Within DFT-HSE06, tetragonal YbCo2Ga2 (space group I4/mmm) is found to have a density of states N(E) averaged over approximately E_F ± 0.2 eV of 0.484 states/eV per atom.
orthorhombic NbAg2 (space group Immm) was studied in DFT-r2SCAN, where its density of states N(E) averaged over approximately E_F ± 0.2 eV equals 0.454 states/eV per atom, its G_Hill equals 31.26 GPa, its polycrystalline Young's modulus (Hill) equals 87.55 GPa, its polycrystalline Poisson's ratio ν (Hill average) equals 0.400, its longitudinal wave velocity of the polycrystalline aggregate equals 4.349 km s⁻¹ and its speed of sound (shear waves, polycrystal) equals 1.774 km s⁻¹.
tetragonal CoPt2Pd2 (space group I4/mmm) (10 GPa) was studied in DFT-PBEsol, where its density of states N(E) averaged over approximately E_F ± 0.2 eV equals 1.280 states/eV per atom, its spin polarization near E_F equals -12.28 %, its largest single-site spin moment (m_max) equals 1.896 μB, its magnetocrystalline anisotropy energy (MAE, easy axis positive) equals 0.755 meV atom⁻¹, its volumetric magnetocrystalline anisotropy K_mc (positive for easy axis, negative for easy plane) equals 8.991 MJ/m³ and its local orbital moment on the most magnetic species equals 0.053 μB.
cubic ordered Nb3Al0.5Ga0.5 (space group Pm-3) was studied in optB86b-vdW, where its density of states N(E) averaged over approximately E_F ± 0.2 eV equals 1.427 states/eV per atom.
Within WC, tetragonal RhCo3Al4 (space group P4/mmm) is found to have a density of states N(E) averaged over approximately E_F ± 0.2 eV of 0.493 states/eV per atom.
trigonal Sb2Ga2P3As (space group P3m1) was studied in DFT-r2SCAN, where its density of states N(E) averaged over approximately E_F ± 0.2 eV equals 0.350 states/eV per atom.
Within DFT-PBEsol, Pb2NbTaO6 (space group P4/mmm) is found to have a density of states N(E) averaged over approximately E_F ± 0.2 eV of 0.417 states/eV per atom.
Within DFT-r2SCAN, V6GeSi (space group Pm-3) (at 6 GPa) is found to have a density of states N(E) averaged over approximately E_F ± 0.2 eV of 1.400 states/eV per atom.
Within TM, tetragonal Cs2Cd2PBi (space group P4mm) (constrained to the Cs2Cd2AsBi lattice) is found to have a density of states N(E) averaged over approximately E_F ± 0.2 eV of 0.078 states/eV per atom.
VZrS2Se2 (space group P-3m1) (at 3 GPa) was studied in LDA (VWN) (remark: doubtful: the average over energy may be far from the value at the Fermi level itself, and can even change the other way), where its density of states N(E) averaged over approximately E_F ± 0.2 eV equals 0.430 states/eV per atom and its spin polarization near E_F equals 10.29 %.
Within r²SCAN+SOC, monoclinic Sc2Pb3Ge (space group Pm) is found to have a density of states N(E) averaged over approximately E_F ± 0.2 eV of 0.521 states/eV per atom.
IrPtCuAl6 (space group P4mm) was studied in DFT-r2SCAN, where its density of states N(E) averaged over approximately E_F ± 0.2 eV equals 0.393 states/eV per atom.
tetragonal SrAu2Zn2 (space group P4/nmm) was studied in DFT-r2SCAN, where its density of states N(E) averaged over approximately E_F ± 0.2 eV equals 0.432 states/eV per atom.
Within DFT-r2SCAN, tetragonal YAu2GaAl (space group P4/nmm) is found to have a density of states N(E) averaged over approximately E_F ± 0.2 eV of 0.436 states/eV per atom.
Within optB88-vdW, 1T-TiTe2 (space group P-3m1) (-1% biaxial strain in the (11-20) plane) is found to have a density of states N(E) averaged over approximately E_F ± 0.2 eV of 0.497 states/eV per atom, a Fermi-surface average of v_F of 3.654 10⁵ m/s, a strain energy E_s of 1.185 meV atom⁻¹ and a mean biaxial stress (tension positive) of -0.711 GPa.
orthorhombic WMoIrCu (space group Pmm2) was studied in SCAN, where its density of states N(E) averaged over approximately E_F ± 0.2 eV equals 0.636 states/eV per atom and its Fermi-surface average of v_F equals 4.188 10⁵ m/s.
Within BLYP, rhombohedral ordered Sn0.4Si0.2Ge0.4 (space group R3m) (under biaxial strain of +2.4% in the (0001) plane, other dimensions fixed) is found to have a density of states N(E) averaged over approximately E_F ± 0.2 eV of 0.081 states/eV per atom.
Within vdW-DF3-opt1, hexagonal YGe (space group P6_3/mmc) (NiAs-type starting geometry) is found to have a density of states N(E) averaged over approximately E_F ± 0.2 eV of 0.867 states/eV per atom, a Fermi-surface average of v_F of 3.977 10⁵ m/s and an energy per atom referenced to the Cmcm structure of 344.1 meV atom⁻¹.
Within DFT-r2SCAN, orthorhombic V3AlN (space group Cmcm) is found to have a density of states N(E) averaged over approximately E_F ± 0.2 eV of 0.819 states/eV per atom.
Within PBEsol+U+SOC, infinite-layer NdNiO2 is found to have a density of states N(E) averaged over approximately E_F ± 0.2 eV of 0.303 states/eV per atom and a largest single-site spin moment (m_max) of 2.840 μB.
Within MS1, rhombohedral AgNi2Sn4 (space group R-3m) (remark: doubtful) is found to have a density of states N(E) averaged over approximately E_F ± 0.2 eV of 0.329 states/eV per atom.
orthorhombic manganese tetraboride (space group Pnnm) (+2.25% axial strain in the [100] direction) was studied in r²SCAN+rVV10, where its density of states N(E) averaged over approximately E_F ± 0.2 eV equals 0.121 states/eV per atom, its spin polarization near E_F equals -19.81 % and its largest single-site spin moment (m_max) equals 0.703 μB.
Within r²SCAN+rVV10, monoclinic Cr2TaZrC4 (space group P2/m) (constrained to the Cr2TaNbC4 lattice) is found to have a density of states N(E) averaged over approximately E_F ± 0.2 eV of 0.349 states/eV per atom, a spin polarization near E_F of 52.46 % and a largest single-site spin moment (m_max) of 2.193 μB.
Within DFT-PBEsol, tetragonal LaMnGe (space group P4/nmm) (+2% [001] uniaxial strain, lateral dimensions fixed) is found to have a density of states N(E) averaged over approximately E_F ± 0.2 eV of 0.798 states/eV per atom, a spin polarization near E_F of -70.91 %, a largest single-site spin moment (m_max) of 2.022 μB, a magnetocrystalline anisotropy energy (MAE, easy axis positive) of 0.210 meV atom⁻¹, a volumetric magnetocrystalline anisotropy K_mc (positive for easy axis, negative for easy plane) of 1.614 MJ/m³ and a local orbital moment on the most magnetic species of 0.015 μB. In experiments on unstrained LaMnGe (P4/nmm), the ordered moment is 3.58 μB (for Mn, 2 K, neutron powder diffraction).
Hg2Sn2SeTe3 (space group C2/m) (on the lattice of Pb2Sn2SeTe3) was studied in DFT-r2SCAN, where its density of states N(E) averaged over approximately E_F ± 0.2 eV equals 0.378 states/eV per atom.
monoclinic Zr4NiSi4 (space group C2/m) was studied in DFT-r2SCAN, where its density of states N(E) averaged over approximately E_F ± 0.2 eV equals 0.531 states/eV per atom.
Within BEEF-vdW, Hf2Sc4CuAu (space group Pmmm) (+3% shear strain between [010] and [001]) is found to have a density of states N(E) averaged over approximately E_F ± 0.2 eV of 1.100 states/eV per atom.
monoclinic SnSbSe2 (space group P2_1/m) (-0.5% (001) biaxial strain) was studied in DFT-PBEsol, where its density of states N(E) averaged over approximately E_F ± 0.2 eV equals 0.179 states/eV per atom, its strain energy E_s equals 0.211 meV atom⁻¹ and its mean biaxial stress (tension positive) equals -0.220 GPa.
Within DFT-r2SCAN, tetragonal Lu4SiSe3 (space group I4/mmm) (constrained to the Y4SiSe3 lattice) is found to have a density of states N(E) averaged over approximately E_F ± 0.2 eV of 0.317 states/eV per atom.
orthorhombic TiMo7 (space group Cmmm) (-2% (100) biaxial strain) was studied in DFT (LDA), where its density of states N(E) averaged over approximately E_F ± 0.2 eV equals 0.705 states/eV per atom.
Within DFT (LDA), tetragonal V2B (space group I4/mcm) is found to have a density of states N(E) averaged over approximately E_F ± 0.2 eV of 0.625 states/eV per atom.
MnFe4Co2Pt (space group I4/mmm) was studied in DFT-PBEsol, where its density of states N(E) averaged over approximately E_F ± 0.2 eV equals 0.811 states/eV per atom, its spin polarization near E_F equals -39.57 %, its largest single-site spin moment (m_max) equals 2.704 μB, its local orbital moment on the most magnetic species equals 0.062 μB, its G_Hill equals 88.41 GPa and its polycrystalline Young's modulus (Hill) equals 232.8 GPa.